Calculated properties

GGA-PBEsol predicts that Mg5SSe4 in Immm has an atomic volume of 19.7 Å^3/atom. BEEF-vdW predicts that NbPt3 in Pm-3m (-0.5% biaxial strain in the (001) plane) has an atomic volume of 16.1 Å^3/atom. As measured, unstrained NbPt3 (P21/m) has a volume of 15.35 Å³/atom (diffraction). GGA-PBEsol predicts that Sn3Cu2In in P-6m2, hexagonal has an atomic volume of 21.1 Å^3/atom. SG4 predicts that BaSrZn2Si2 in P-3m1, trigonal has an atomic volume of 24.5 Å^3/atom. r2SCAN+D3(BJ)-ATM predicts that CaMgO2 in P3121, trigonal has an atomic volume of 13.7 Å^3/atom. HSEsol gives Pd2In in P-1, triclinic an atomic volume of 16.0 Å^3/atom. PET-OMat-S (machine-learned potential) predicts that AlB4P5 in R3m, rhombohedral has an atomic volume of 13.2 Å^3/atom. GGA-PBEsol predicts that In3Al2P3As2 in Imm2 (+1% biaxial strain in the (001) plane) has an atomic volume of 24.5 Å^3/atom.